At the r2SCAN level, Cs2SnIClBr2 in Pm shows a volume of 47.0 Å³ per atom.
At the SCAN+rVV10 level, cubic silver tantalate shows a volume of 12.3 Å³ per atom. Measurements on AgTaO3 (R3c) find a volume of 12.10 Å³/atom (diffraction).
At the HSE06 level, Hf2Ge in I4/mcm (+0.8% biaxial strain in the (110) plane) shows a volume of 19.5 Å³ per atom.
According to PBEsol, NiAuPd₃Ga in P6̄m2, #187 has a volume of 14.5 Å³ per atom.